Computed values

1. orthorhombic BaAuTeF (Cmme): G₀W₀@r2SCAN (with r2SCAN's spin-orbit coupling added) computed direct QP gap (G₀W₀+SOC) 2.55 eV, computed direct QP gap minus fundamental QP gap (G_0W_0, SOC included) 0.02 eV
2. monoclinic TlHg5Cl11 (C2/m): r2SCAN+rVV10 average volume per atom 27 Å3/atom [lab value: volume = 27.67 Å³/atom (diffraction)]
3. trigonal Y2CuGa3 (P3m1): GGA-PBEsol temperature coefficient of resistivity (TCR) due to electron-phonon scattering at 300 K 0.36 % per K
4. orthorhombic bismuth thiobromide (Pnma), gap: own, wavelength: 589, thickness: 500: PBE+D3 computed absorption onset offset E_onset − E_g 0.42 eV, computed Kane parameter E_p for the transition across the lowest direct bandgap 0.00 eV, difference in optical absorption threshold between polarizations 0.17 eV, abs. coeff. (589 nm) 2.40 per μm, theoretical maximum solar cell efficiency for a film 500 nm thick 18.3 %, refractive index n (λ = 589 nm) 3.61
5. tetragonal HgMnS2 (P-4m2): r2SCAN+rVV10 average volume per atom 23 Å3/atom
6. rhombohedral La2CH (R-3m): r²SCAN E_f -0.4 eV/atom
7. hexagonal CsLuCl3 (P6_3/mmc): r2SCAN+rVV10 lowest principal plasma energy 1.23 eV, α_sol (flat surface) 71 %, LSPR quality factor −ε′/ε″ (λ = 633 nm) 0.00, reflectance (633 nm) 34 %
8. LaNiSi (I41md): r²SCAN total magnetic moment per atom 0.0 Bohr magnetons per atom
9. Na2AgAs (Cmcm): r²SCAN (remark: without LO-TO splitting) highest Γ-point phonon frequency 242 cm⁻¹
10. cubic triiron silicide (Pm-3m), transition: Curie: PBE linear response, mean field mean-field Curie temperature from linear-response theory 1308 K
11. ZrTiGe (P4/nmm): r²SCAN average volume per atom 18 Å3/atom
12. orthorhombic BaAg2 (Imma): GGA-PBEsol density 7.31 g/cm³, DOS at the Fermi level 0.34 per eV per atom
13. Na2Ca(SO4)2 (C2/c), gap: G0W0: the Bethe-Salpeter equation (on r2SCAN's bands, from G0W0's gap) computed E_opt (lowest bright exciton, QP gap from G0W0) 8.43 eV
14. monoclinic AgScF6 (P2_1/c): HSE computed minimum vertical gap between the valence and conduction bands 2.61 eV
15. monoclinic Pb2HfO4 (P2_1/c): r²SCAN E_f -2.3 eV/atom
16. trigonal CaAlTeBr3 (P3m1), temperature: 300, carriers: holes, doping: 19: r2SCAN's bands with HSE06's correction to the gap (with spin-orbit coupling) computed band gap including spin-orbit coupling 3.25 eV
17. tetragonal MgHfBi (I4/mmm): r²SCAN current spin polarization (I_maj − I_min)/(I_maj + I_min) 0.0 %, smallest principal plasma frequency 0.56 eV, largest plasma energy ħω_p along any direction 4.63 eV, electron mean free path–resistivity product λρ_0 23.4 10⁻¹⁶ Ω m², product of bulk resistivity and mean free path along the most favourable axis 15.7 10⁻¹⁶ Ω m², worst-axis ρλ product 910.1 10⁻¹⁶ Ω m²
18. triclinic SnWO3F2 (P1): r2SCAN with independent particles and HSE06's gap, at 589 nm refractive-index anisotropy Δn at 589 nm (when below the direct energy gap) 0.162, refractive index at 589 nm (for photon energies below the direct gap) 2.10
19. shandite-type Ni3Pb2Se2 (R-3m): r²SCAN (remark: the magnetic order is undecided) max. atomic moment 0.11 Bohr magnetons, magnetic polarization J 0.03 T, abs((N_↑ − N_↓)/(N_↑ + N_↓)) at E_F 42 %, magnetic energy difference ΔE = E_other − E_FM (lowest-energy other order) 1 meV per magnetic atom
20. monoclinic Zn2Pt3O8 (C2/m), temperature: 300: Boltzmann equation in r2SCAN r2SCAN BTE lattice thermal conductivity at 300 K, averaged over x, y and z 32.36 W m-1 K-1, Wigner coherence term as a fraction of the total lattice thermal conductivity at 300 K (r2SCAN, Boltzmann transport) 1 %
21. LiMnS2 (Pmmn): r²SCAN density 3.19 g/cm³, E_compound − E_competing phases 8 meV/atom, cohesive energy (E_coh) 3.84 eV/atom
22. Sc5Ge3 (P63/mcm): r²SCAN total magnetic moment per atom 0.0 Bohr magnetons per atom
23. orthorhombic LiSnAs (Pca2_1): r²SCAN total magnetic moment per atom 0.0 Bohr magnetons per atom
24. CaGe2O5 (P-1): r²SCAN density 4.85 g/cm³, E_compound − E_competing phases -11 meV/atom, cohesive energy (E_coh) 5.29 eV/atom [lab value: CaGe2O5 (phase not stated): density = 4.86 g/cm³]
25. hexagonal CaYPt2P2 (P-6m2): r2SCAN+rVV10 average volume per atom 19 Å3/atom
26. K4PdH4Te (C2/m): r²SCAN density 2.46 g/cm³, E_compound − E_competing phases 2 meV/atom, cohesive energy (E_coh) 2.53 eV/atom
27. orthorhombic Li3AgTe4 (Pnma): r2SCAN+rVV10 with independent particles and HSE06's gap ε_∞ (IPA) 9.11, difference in optical absorption threshold between polarizations 0.18 eV, theoretical maximum solar cell efficiency for a film 30 nm thick 12.4 %, abs. coeff. (589 nm) 7.30 per μm
28. orthorhombic LiSrH2I (Cmcm): r²SCAN E_f -1.0 eV/atom
29. Ca(N3)2 (C2/c): r²SCAN clamped-ion dielectric permittivity ε(∞) 2.78, wavenumber of the lowest optical phonon at the Γ point 71 cm⁻¹, highest phonon frequency at Γ with the non-analytical term correction 2281 cm⁻¹
30. orthorhombic HoCu3I6 (Pmn2_1): r²SCAN low-frequency dielectric constant 7
31. rhombohedral K2PbMgI6 (R3): r2SCAN+rVV10 E_f -1.2 eV/atom
32. Tl2YSbS4 (P2/m): PBE, averaged at 300 K avg. m_h* 0.48 m_0